PBEsol predicts that Hg substituting for Au in AuBeSb (Cmc21) (1 in 8) has a cell parameter a of 4.333 Å, a cell length b of 7.516 Å, a unit cell dimension c of 7.300 Å, an average bond length at the dopant site (6 nearest neighbors) of 2.757 Å and a relative change in mean atomic volume of 1.087 %. PBEsol predicts that a Mg atom occupying a Cu lattice site (Mg<sub>Cu</sub>) in delafossite YCuO<sub>2</sub> (#166) (1 in 7) has a cell parameter a of 3.502 Å, a unit cell dimension c of 17.09 Å, an average bond length at the dopant site (2 nearest neighbors) of 1.921 Å and a relative change in mean atomic volume of 0.486 %. PBE gives a substitutional N dopant (N<sub>C</sub>) in diamond (C) (1 in 32) a cell parameter a of 3.578 Å, an average bond length at the dopant site (4 nearest neighbors) of 1.603 Å and a relative change in mean atomic volume of 0.583 %. PBE+D3(BJ) gives MoWS4 (C2/m) a cell parameter a of 24.80 Å, a cell length b of 3.152 Å, a unit cell dimension c of 5.459 Å, a density of 6.510 g cm⁻³, an average nearest-neighbor distance of 2.401 Å and a conventional-cell β of 102.7 °. rev-vdW-DF2 predicts that Al substituting for Ge in GeSb2Se4 (R3m) (1 in 4) has a cell parameter a of 4.019 Å, a unit cell dimension c of 38.72 Å, an average bond length at the dopant site (3 nearest neighbors) of 2.506 Å and a relative change in mean atomic volume of -0.695 %. PBEsol gives a Mg atom occupying an Ag lattice site (Mg<sub>Ag</sub>) (site 1 of 2) in cubic Ag<sub>2</sub>Cu<sub>3</sub>Se<sub>4</sub> (#215) (1 in 8) a cell parameter a of 5.739 Å, an average bond length at the dopant site (4 nearest neighbors) of 2.443 Å and a relative change in mean atomic volume of -0.019 %. PBE gives orthorhombic ordered Sn<sub>0.5</sub>Ge<sub>0.5</sub>N (#46) a cell parameter a of 5.709 Å, a cell length b of 7.812 Å, a unit cell dimension c of 5.158 Å, a density of 6.334 g cm⁻³, an average nearest-neighbor distance of 1.979 Å and a minimum interatomic distance of 1.856 Å. PBE+D3(BJ) gives P substituting for S (site 6 of 9) in monoclinic TaS3 (P21/m) (1 in 36) a cell parameter a of 9.412 Å, a cell length b of 3.342 Å, a unit cell dimension c of 14.38 Å, an average bond length at the dopant site (4 nearest neighbors) of 2.476 Å and a relative change in mean atomic volume of -0.739 %. PBE predicts that a substitutional Nb dopant (Nb<sub>In</sub>) in hcp In (1 in 36) has a cell parameter a of 3.376 Å, a unit cell dimension c of 5.457 Å, an average bond length at the dopant site (12 nearest neighbors) of 3.218 Å and a relative change in mean atomic volume of -2.565 %. PBE+D3(BJ) predicts that a P atom occupying a Te lattice site (P<sub>Te</sub>) (6-fold site) in pilsenite (Bi<sub>4</sub>Te<sub>3</sub>) (#166) (8.33% P) has a cell parameter a of 4.396 Å, an average bond length at the dopant site (6 nearest neighbors) of 3.016 Å and a relative change in mean atomic volume of -2.470 %. r2SCAN gives a Mg atom occupying an Al lattice site (Mg<sub>Al</sub>) (site 2 of 4) in triclinic InAl<sub>2</sub>Sb<sub>3</sub> (#1) (1 in 8) a cell parameter a of 4.473 Å, a cell length b of 7.686 Å, a unit cell dimension c of 11.88 Å, an average bond length at the dopant site (4 nearest neighbors) of 2.776 Å and a relative change in mean atomic volume of 0.973 %. PBE gives an Al atom occupying a Cd lattice site (Al<sub>Cd</sub>) in defect chalcopyrite CdGa<sub>2</sub>Se<sub>4</sub> (1 in 5) a cell parameter a of 5.838 Å, a unit cell dimension c of 11.10 Å, an average bond length at the dopant site (4 nearest neighbors) of 2.459 Å and a relative change in mean atomic volume of 0.073 %. PBEsol predicts that orthorhombic NiAsP (#29) has a cell parameter a of 5.551 Å, a cell length b of 5.555 Å and a unit cell dimension c of 5.552 Å. PBE gives a Tl atom occupying a Cd lattice site (Tl<sub>Cd</sub>) in a sheet of CdI<sub>2</sub> (1 in 12) a cell parameter a of 4.351 Å, a thickness between the outermost atoms of 3.568 Å, an average bond length at the dopant site (6 nearest neighbors) of 3.220 Å and a change in the in-plane area per atom of 1.097 %. PBE predicts that a Ta atom occupying a W lattice site (Ta<sub>W</sub>) in tetragonal WReO<sub>6</sub> (#123) (1 in 4) has a cell parameter a of 3.818 Å, a unit cell dimension c of 7.645 Å, an average bond length at the dopant site (6 nearest neighbors) of 1.963 Å and a relative change in mean atomic volume of 0.996 %. r2SCAN predicts that Ge substituting for In in YScInN3 (C2/m) (25% Ge) has a cell parameter a of 11.18 Å, a cell length b of 3.357 Å, a unit cell dimension c of 9.062 Å, an average bond length at the dopant site (6 nearest neighbors) of 2.289 Å and a relative change in mean atomic volume of -0.604 %. PBE gives tetragonal LaSi<sub>2</sub>TaO<sub>8</sub> (#119) a cell parameter a of 6.932 Å, a unit cell dimension c of 6.031 Å, a density of 5.776 g cm⁻³, an average nearest-neighbor distance of 1.755 Å and a minimum interatomic distance of 1.642 Å. PBE predicts that ZrTa3C4 (P21/m) has a cell parameter a of 7.841 Å, a cell length b of 3.199 Å, a unit cell dimension c of 7.850 Å, a density of 12.20 g cm⁻³, an average nearest-neighbor distance of 2.237 Å and a conventional-cell β of 109.5 °. PBE gives In substituting for Pb in SnPbSTe (R3m) (1 in 7) a cell parameter a of 4.383 Å, a unit cell dimension c of 21.59 Å, an average bond length at the dopant site (3 nearest neighbors) of 3.017 Å and a relative change in mean atomic volume of -2.437 %. r2SCAN gives orthorhombic Hg<sub>2</sub>ZnTe<sub>3</sub> (#44) a cell parameter a of 4.529 Å, a cell length b of 13.59 Å, a unit cell dimension c of 6.436 Å, a density of 7.119 g cm⁻³, an average nearest-neighbor distance of 2.715 Å and a minimum interatomic distance of 2.644 Å. PBEsol gives KCdSb (P4/nmm) a cell parameter a of 4.785 Å and a unit cell dimension c of 8.158 Å. Measurements on it find a = 4.778, c = 8.277 Å (tetragonal, powder XRD). PBEsol predicts that Al substituting for Sn in SnSi3C4 (P3m1) (1 in 4) has a cell parameter a of 3.163 Å, a unit cell dimension c of 10.53 Å, an average bond length at the dopant site (4 nearest neighbors) of 1.978 Å and a relative change in mean atomic volume of -2.274 %. r2SCAN predicts that orthorhombic ordered Hf<sub>0.25</sub>Ti<sub>0.75</sub>O<sub>2</sub> (#71) has a cell parameter a of 6.054 Å, a cell length b of 6.560 Å, a unit cell dimension c of 6.609 Å, a density of 5.694 g cm⁻³, an average nearest-neighbor distance of 1.965 Å and a mean Ti–neighbor distance (6 nearest neighbors) of 1.972 Å. PBEsol predicts that Ge substituting for Si (site 4 of 4) in TiNbSi4 (Amm2) (12.5% Ge) has a cell parameter a of 3.596 Å, a cell length b of 3.542 Å, a unit cell dimension c of 13.64 Å, an average bond length at the dopant site (8 nearest neighbors) of 2.608 Å and a relative change in mean atomic volume of 1.504 %. PBEsol gives trigonal GaAlNAs (#156) a cell parameter a of 3.519 Å, a unit cell dimension c of 5.987 Å, a density of 4.802 g cm⁻³, an average nearest-neighbor distance of 2.084 Å and a minimum interatomic distance of 1.971 Å. PBEsol gives a Si atom occupying a P lattice site (Si<sub>P</sub>) (site 1 of 2) in orthorhombic NbP (#44) (under +0.75% of biaxial strain in the (100) plane, 1 in 18) a cell parameter a of 3.302 Å, a cell length b of 3.344 Å, a unit cell dimension c of 11.37 Å, an average bond length at the dopant site (6 nearest neighbors) of 2.564 Å and a relative change in mean atomic volume of 0.059 %. PBEsol predicts that Ni has a cell parameter a of 3.462 Å, a density of 9.397 g cm⁻³, an average nearest-neighbor distance of 2.448 Å and a mean Ni–neighbor distance (12 nearest neighbors) of 2.448 Å. In the lab, Ni (Fm-3m) shows a = 3.524 Å (fcc) and a density of 8.9 g/cm³ (cubic, 293 K). r2SCAN predicts that monoclinic Na<sub>3</sub>In<sub>2</sub>CoO<sub>6</sub> (#12) has a cell parameter a of 5.427 Å, a cell length b of 9.398 Å, a unit cell dimension c of 5.654 Å, a density of 5.512 g cm⁻³, an average nearest-neighbor distance of 2.104 Å and a conventional-cell β of 108.6 °. PBEsol predicts that a Bi atom occupying a Hg lattice site (Bi<sub>Hg</sub>) in tetragonal Mg<sub>2</sub>HgSeTe<sub>2</sub> (#119) (1 in 5) has a cell parameter a of 4.526 Å, a unit cell dimension c of 18.70 Å, an average bond length at the dopant site (4 nearest neighbors) of 3.024 Å and a relative change in mean atomic volume of 2.384 %. PBE predicts that Si5Ge3Sn2 (R3m) has a cell parameter a of 4.082 Å and a unit cell dimension c of 50.33 Å. PBE gives Ti substituting for Ga (site 1 of 2) in Ga2AlInO6 (R3) (1 in 8) a cell parameter a of 5.163 Å, a unit cell dimension c of 13.68 Å, an average bond length at the dopant site (6 nearest neighbors) of 2.041 Å and a relative change in mean atomic volume of 1.019 %. r2SCAN gives trigonal ordered Sn<sub>0.125</sub>Si<sub>0.875</sub> (#156) a cell parameter a of 3.922 Å and a unit cell dimension c of 13.04 Å.